First-principles data

Experimentally, Nb5Si3 (I4/mcm) has a formation enthalpy of -485.3 kJ/mol (298 K). Nb5Si3 (pentaniobium trisilicide) in I4/mcm, #140 was studied in revPBE+D3, where its E_form equals -0.80 eV per atom.

Experimentally, CsI (Pm-3m) has a static permittivity of 6.34 (CsCl structure, 75 K). Within RPBE, B2 cesium iodide is found to have a static dielectric constant ε0 of 14.8.

In experiments on Si3N4 (Fd-3m), the band gap is 5.05 eV. γ-silicon nitride (using the r²SCAN-relaxed structure) was studied in B3LYP, where its theoretical direct gap Eg^dir equals 5.36 eV.

Experimentally, Al (Fm-3m) has a longitudinal speed of sound of 6374 m/s (isotropic, derived from tabulated elastic moduli), a transverse speed of sound of 3.04 km/s (298 K) and a Debye temperature of 428 K (compiled low-temperature limit). Within GGA-PBEsol, Al (aluminum) in Fm-3m, #225 is found to have a longitudinal sound speed of 6.78 km s⁻¹, a shear sound velocity of 3.46 km s⁻¹ and a T_Debye of 456 K.

Within GGA-PBEsol, LaIn3 in Pm-3m, #221 is found to have an average volume per atom of 26.0 Å3/atom.

Experimentally, CsLaP4O12 (P21) has a volume of 16.23 Å³/atom (293 K, diffraction). CsLaP4O12 in P21 was studied in revPBE+D3, where its average volume per atom equals 16.6 Å3/atom.

mullite-type BiMn2O5 was studied in RPBE, where its E_form equals -1.46 eV per atom.

orthorhombic barium bromide in Pnma, #62 (geometry: r2SCAN-rVV10) was studied in G0W0 from r2SCAN, plus r2SCAN's shift by spin-orbit coupling, where its theoretical energy gap equals 6.61 eV.

Measurements on Zn2SiO4 (R-3) find a = 13.96, c = 9.35 Å (S1_3 type). Within GGA-PBEsol, Zn2SiO4 in R-3 is found to have a unit-cell parameter a of 13.966 Å and a cell parameter along the c axis of 9.285 Å.

Measurements on YPtSb (F-43m) find a band gap of 0.16 eV (high-temperature resistivity). Within HSE, half-Heusler yttrium platinum antimonide is found to have a theoretical direct gap Eg^dir of 0.89 eV.

In experiments on Be2B (Fm-3m), the bulk modulus is 124 GPa (298 K, adiabatic). antifluorite diberyllium boride was studied in r²SCAN, where its bulk elastic modulus equals 147 GPa.

Experimentally, PrRu4P12 (Im-3) has a bulk modulus of 207 GPa (filled skutterudite). PrRu4P12 in Im-3 was studied in PBEsol, Reuss's bound at 300 K, on the crystal relaxed again in that, where its bulk elastic modulus equals 174 GPa.

hexagonal Mn5Si3 in P6_3/mcm, #193 was studied in rVV10 (remark: in its own antiferromagnetic order), where its net magnetization equals 0.00 μB per atom.

In experiments on Ba2YInSe5 (Cmc21), the band gap is 2.31 eV (powder, diffuse reflectance). Within evGW0, Ba2YInSe5 in Cmc2_1, #36 (geometry: r2SCAN-rVV10) is found to have a theoretical direct gap Eg^dir of 2.66 eV.

When Ni2Si (Pnma) is measured, the volume is 10.92 Å³/atom (diffraction). delta-dinickel silicide was studied in vdW-DF3-opt2, where its average volume per atom equals 10.9 Å3/atom.

In the lab, BAs (F-43m) shows a smallest direct gap of 4.12 eV (zinc blende, 300 K, spectroscopic ellipsometry). cubic boron arsenide was studied in LDA, where its theoretical direct gap Eg^dir equals 3.29 eV.

CdI2-type zirconium diselenide was studied in r2SCAN+D3, where its highest Γ-point phonon frequency including LO-TO splitting equals 265 1/cm.

Within RPBE, Ta3N5 in Cmcm is found to have a theoretical energy gap of 1.29 eV.

orthorhombic potassium sulphate was studied in r2SCANh (remark: the highest polar mode's), where its transverse optical phonon frequency at the Γ point equals 1186 1/cm.

Experimentally, ThO2 (Fm-3m) has a shear modulus of 98.1 GPa (ceramic, 293 K, 1.7% porosity, 98% purity, sintered at 1850 C), a Young's modulus of 248 GPa, a Poisson's ratio of 0.28 (303 K, density 9700 kg/m3), a C11 of 367 GPa (fluorite, single crystal, 300 K, ultrasonic pulse-echo) and a C12 of 106 GPa (cubic, single crystal, 298 K). ThO2 (thoria) in Fm-3m, #225 was studied in vdW-DF2, where its shear modulus (isotropic average) equals 80.3 GPa, its polycrystalline Young's modulus E equals 208 GPa, its aggregate Poisson's ratio equals 0.297, its single-crystal elastic constant C11 equals 324 GPa, its single-crystal elastic constant C12 equals 94.3 GPa and its single-crystal elastic constant C13 equals 94.3 GPa.

Within GGA-PBEsol, Bi2O2Se (bismuth oxyselenide) in I4/mmm, #139 (remark: of the electrons alone, at long wavelengths) is found to have a real part of the refractive index of 3.59 and an optical birefringence of 0.518.

UAl3 in Pm-3m was studied in AM05, where its local spin moment on U equals 1.73 μB.

Within revPBE, CeMoO4Cl in Pc, #7 is found to have an E_form of -2.35 eV per atom.

Experimentally, Nb3Br8 (R-3m) has an optical gap of 0.37 eV (layer-dimerized low-temperature phase, single crystal, FTIR transmission spectroscopy). Within HSE, beta-triniobium octabromide is found to have a theoretical energy gap of 1.19 eV.

zirconium nickel tin half-Heusler was studied in r2SCANh, where its bulk elastic modulus equals 136 GPa.

Within r2SCAN0, Ag2MoI4O14 in C2/c, #15 is found to have a theoretical energy gap of 4.54 eV.

Within HSE06+D3, cubic vanadium monoxide is found to have a theoretical direct gap Eg^dir of 3.47 eV.

Experimentally, GdAg2 (I4/mmm) has a volume of 21.84 Å³/atom (diffraction). Within HSE, GdAg2 in I4/mmm is found to have an average volume per atom of 22.2 Å3/atom.

In experiments on RbPb2Cl5 (P21/c), the band gap is 4.83 eV (monoclinic). Within mBJ, RbPb2Cl5 in P21/c (on the r2SCAN+rVV10 structure) is found to have a theoretical direct gap Eg^dir of 4.89 eV.

In the lab, SrClF (P4/nmm) shows a bulk modulus of 61 GPa. matlockite-type SrClF in P4/nmm was studied in LAK, where its bulk elastic modulus equals 60 GPa.

KCN in Pmmn was studied in PET-OMat (a learned potential that was trained on PBE), at its own relaxed structure and not DFT's, where its average volume per atom equals 23.6 Å3/atom.

Experimentally, Sm2O3 (B-form, C2/m) has an optical gap of 5.04 eV (film, 298 K, UV absorption edge). Within r2SCANh, Sm2O3 (samaria) in C2/m, #12 (using the r²SCAN-relaxed structure) (remark: 4f levels left out) is found to have a theoretical energy gap of 5.09 eV.